Simulation summary

AsCrNi (P6̄2m), -3.6% biaxial strain in the (0001) plane
functional: PBE
spin polarization around the Fermi energy: 47.08 %
max. atomic spin moment m_s: 2.610 μB
⟨σ_∥⟩ (tension positive): -7.908 GPa
experiment: unstrained AsCrNi (P-62m): ordered moment = 1.25 μB (powder, for Cr, neutron diffraction)

Cs2CuF6 (Fm-3m), -4.5% biaxial strain in the (001) plane, other dimensions held
functional: PBEsol
spin polarization around the Fermi energy: 99.68 %
max. atomic spin moment m_s: 0.459 μB
⟨σ_∥⟩ (tension positive): -2.394 GPa

Co₅NiTi₄ (P4/mmm)
functional: RPBE
spin polarization around the Fermi energy: -11.73 %

Lu₂MoN₂O₂ (P6̄m2), at 2.5 GPa
functional: PBE+U
remark: doubtful
spin polarization around the Fermi energy: -21.95 %

chromium vanadate (Pmn2₁), on the lattice of CrNbO4
functional: AM05
remark: doubtful: the average over energy may be far from the value at the Fermi level itself, and can even change the other way
spin polarization around the Fermi energy: 95.82 %

LaPrSi₄Zn₆ (P6/mmm), +1.2% biaxial strain in the (0001) plane
functional: PBEsol
spin polarization around the Fermi energy: 48.51 %
max. atomic spin moment m_s: 2.104 μB
⟨σ_∥⟩ (tension positive): 1.346 GPa

Ba2RuSnO6 (P4/mmm), +1% biaxial strain in the (001) plane
functional: r2SCAN
remark: doubtful
spin polarization around the Fermi energy: -87.23 %
max. atomic spin moment m_s: 1.143 μB

cubic perovskite O₃SrV
functional: PBE
remark: doubtful
spin polarization around the Fermi energy: 16.76 %
max. atomic spin moment m_s: 0.340 μB

erbium niobate (I4̄m2), +1% biaxial strain in the (001) plane
functional: PBEsol
spin polarization around the Fermi energy: -100 %
max. atomic spin moment m_s: 2.854 μB
E(ε) − E(0): 2.400 meV/atom
⟨σ_∥⟩ (tension positive): 2.627 GPa

BaCaO₄V (I4mm), on the lattice of SrCaVO4
functional: LDA
remark: doubtful
spin polarization around the Fermi energy: 72.36 %

FeNiO₆Sr₂ (P4/mmm), +2.25% shear strain between [001] and [100]
functional: PBE
remark: doubtful
spin polarization around the Fermi energy: -40.85 %

B2 TiCo (Pm-3m)
functional: PBE
remark: doubtful
spin polarization around the Fermi energy: 35.73 %

CoPS3 (C2)
functional: rVV10
remark: not the ground state
spin polarization around the Fermi energy: 4.36 %

CoFe (Cmmm)
functional: PBEsol
spin polarization around the Fermi energy: -64.21 %
max. atomic spin moment m_s: 2.520 μB
experiment: CoFe (Pm-3m): ordered moment = 2.8 μB (for Fe, ordered alloy, approximate, neutron diffraction and magnetization)

Cl₂MnS₄Sc₂ (I4/mmm), +0.75% shear strain between [110] and [001]
functional: r2SCAN+rVV10
remark: doubtful: the average over energy may be far from the value at the Fermi level itself, and can even change the other way
spin polarization around the Fermi energy: 98.45 %

WMo2ReS8 (P3m1), +2% biaxial strain in the (0001) plane, other dimensions held
functional: PBE+D3(BJ)
remark: doubtful
spin polarization around the Fermi energy: 19.95 %

Ba₂MoNiSe₆ (Fm3̄m), at 6 GPa
functional: PBEsol
remark: doubtful
spin polarization around the Fermi energy: 17.65 %
max. atomic spin moment m_s: 0.747 μB

Mn (Im-3m)
functional: PBE
remark: doubtful
spin polarization around the Fermi energy: 52.03 %

CaRuO2Se (P4/mmm), at 10 GPa
functional: PBE
remark: doubtful
spin polarization around the Fermi energy: 13.90 %
max. atomic spin moment m_s: 0.302 μB

Na₅NiO₂S (P4/mmm)
functional: LDA
spin polarization around the Fermi energy: -100 %
max. atomic spin moment m_s: 0.753 μB

CrCuKN₂ (P4̄m2), on the lattice of KCuWN2
functional: PBEsol
spin polarization around the Fermi energy: 99.86 %
max. atomic spin moment m_s: 2.732 μB

AlLa₂MnO₆ (P4/mmm), at 4 GPa
functional: vdW-DF-cx
remark: doubtful
spin polarization around the Fermi energy: -39.81 %

Co₂Mn₂N (Cmmm)
functional: PBE
remark: doubtful
spin polarization around the Fermi energy: 25.98 %

BaFe₂O₆Sn (P4/mmm), on the lattice of PbFe2SnO6
functional: r2SCAN
spin polarization around the Fermi energy: 30.26 %
max. atomic spin moment m_s: 3.371 μB

O₆RuSr₂Zr (P4/mmm), -1% uniaxial strain along [001]
functional: PBEsol
spin polarization around the Fermi energy: -1.30 %
uniaxial stress σ (positive in tension): -2.956 GPa

CrN₄W₃ (R3̄m)
functional: PBE
spin polarization around the Fermi energy: 15.35 %

HfO₈Ti₂V (Cmm2)
functional: PBE
remark: doubtful
spin polarization around the Fermi energy: 93.33 %

MnAgAl4 (I4/mmm)
functional: PBE
remark: doubtful
spin polarization around the Fermi energy: 48.22 %

Se₄SnV (P3̄m1), -1.2% biaxial strain in the (0001) plane
functional: LDA
spin polarization around the Fermi energy: 47.83 %
max. atomic spin moment m_s: 1.100 μB

Ti3VO6 (R3), +2.25% uniaxial strain along [11-20]
functional: PBEsol
remark: doubtful: the average over energy may be far from the value at the Fermi level itself, and can even change the other way
spin polarization around the Fermi energy: -39.74 %

CaO₆Ru₂Sr (P4/mmm), at 8 GPa
functional: r2SCAN
spin polarization around the Fermi energy: -77.28 %

antiperovskite Fe₃NNi, -1.5% uniaxial strain along [110]
functional: PBEsol
spin polarization around the Fermi energy: -42.11 %
max. atomic spin moment m_s: 2.279 μB
E(ε) − E(0): 1.630 meV/atom
uniaxial stress σ (positive in tension): -2.790 GPa